First-principles data

Ga2CS (R3m), neutral H interstitial, 28-atom cell by DFT (PBEsol) => largest displacement magnitude among host-lattice atoms 0.604 Å
InN4Sc3 (010) (C2/m), 4.9 Å thick film by DFT (PBE) => surface energy σ 2.53 J m-2
4H-SZn by SCAN => calculated min. direct gap 2.562 eV; vs experimental value: band gap 3.85 eV (4H)
C2GeSi3 (100) (I-4m2), 6.5 Å thick film by r2SCAN meta-GGA => mean NN distance 1.931 Å, film thickness (nucleus to nucleus) 5.683 Å, smallest interatomic separation 1.818 Å
AsPTa2 (11-20) (P-6m2), 10.0 Å thick film by AM05 (remark: doubtful: it includes the strain energy of another functional's geometry) => surface energy σ 2.62 J m-2
Fe5Ni4Pt (110) (Pmmm), 8.4 Å thick film by AM05 => magnetic moment 1.71 μB per atom
zinc-blende GeSn (110), 8.6 Å layer with hydrogen surface passivation by PBE+D3(BJ) => VBM depth below vacuum 4.48 eV
chalcopyrite MgSnAs2 (I-42d), (110) surface, 8.7 Å film by DFT-LDA => conduction band minimum below the vacuum level 4.48 eV
S4SnZr (P2/m), isolated sheet, 2L by PBE+D3(BJ) => mean NN distance 2.557 Å, distance between the outermost atomic planes 8.744 Å, average spacing between adjacent layers 5.790 Å
Hf2O8SiSn (Pmmm) by DFT (PBE) => density ρ 7.521 g/cm³, mean NN distance 1.982 Å, unit cell dimension a 3.107 Å, cell parameter along the b axis 6.650 Å, lattice constant c 6.752 Å, average distance from Hf to its 6 nearest neighbors 2.067 Å
Ru5Ta2Ti3 (P2/m) by BLYP => ΔEf -0.62 eV/atom
cubic Ag2O (111) (Pn-3m), 10.9 Å thick film by revPBE => calculated min. direct gap 0.360 eV; vs experimental value: bulk Ag2O (Pn-3m): band gap 1.4 eV (direct, approximate)
HfSnO4 (Cmmm), (100) surface, 10.2 Å film by DFT-LDA (remark: doubtful: it includes the strain energy of another functional's geometry) => surface energy σ 1.33 J m-2
AlGaIn2O6 (R3), indium-site zinc (site 2 of 2), dopant: Zn, 25% by r2SCAN meta-GGA => net spin magnetization integrated over the cell 1 μB, largest atomic spin magnetic moment 0.089 μB
tetragonal LaNbO4 (001), 11.5 Å thick film by PBE0@PBE => calculated min. direct gap 6.739 eV; vs experimental value: bulk LaNbO4 (monoclinic fergusonite, C2/c): band gap 4.35 eV (powder, UV-vis diffuse reflectance)
rutile GeO2 (P42/mnm), (100) surface, 8.9 Å film by DFT (PBEsol) => surface energy σ 1.07 J m-2
Au3NbSe4 (P-43m) by DFT (PBE) => V/N 28.8 A^3/atom
AuTl2 (101) (I4/mcm), 4.4 Å thick film by DFT (PBE) (remark: doubtful: it includes the strain energy of another functional's geometry) => surface energy σ 0.42 J m-2
AsGa3P2 (I-4m2), neutral arsenic-site vacancy, supercell size: 30 atoms, reference: pure elements by rSCAN (remark: doubtful: it includes the strain energy of another functional's geometry) => formation energy E_f 3.10 eV
HfSe2 (P63/mmc), isolated sheet, 3L by PBE+D3(BJ) => VBM depth below vacuum 5.87 eV
N2ScY (P4/nmm) by r2SCAN meta-GGA => ΔEf -2.06 eV/atom
In (Fm-3m), (111) surface, 10.7 Å film by DFT (PBE) => density of states within about 0.2 eV of the Fermi energy 0.393 states/eV per atom
HfS7SeSn3 (Pm), tin-site indium (site 3 of 3), substituted fraction x = 1/6 by PBE+D3(BJ) => unit cell dimension a 6.392 Å, cell parameter along the b axis 3.647 Å, lattice constant c 11.67 Å, mean dopant–neighbour distance over the 6 closest atoms 2.652 Å, change in average atomic volume -0.589 %
H6HgNa2Zn (Fm-3m) by DFT (PBE) => V/N 11.4 A^3/atom
AlNbO8Zr2 (I-4) by DFT (PBEsol) => ΔEf -3.22 eV/atom
Ag4BrCl3 (P-43m) by GFN1-xTB (tight binding) => incompressibility 40 GPa
Fe3CoPtNi (Amm2), (010) surface, 7.4 Å film by DFT (PBE) => density of states within about 0.2 eV of the Fermi energy 1.079 states/eV per atom, electron spin polarization in an energy window around EF -67.04 %, largest atomic spin magnetic moment 3.011 μB
bcc W (111), 14.6 Å thick film by DFT (PBEsol) => surface energy σ 3.88 J m-2; vs experimental value: W (bcc, Im-3m): mean surface energy 2.8 J/m²
MoSi6Ti2 (001) (C222), 12.9 Å thick film by DFT-LDA => WF 3.93 eV
1T-CCl2Sc2, isolated sheet, 1-layer slab by r2SCAN+rVV10 => VBM depth below vacuum 6.15 eV
wurtzite GaN (P63mc), neutral N vacancy, 36-atom cell by DFT (PBEsol) => mean outward displacement of first-shell atoms from the defect site -0.060 Å, largest displacement magnitude among host-lattice atoms 0.063 Å
ZrTiN (Cmmm), (100) surface, 6.9 Å film by DFT (PBEsol) => surface energy σ 2.17 J m-2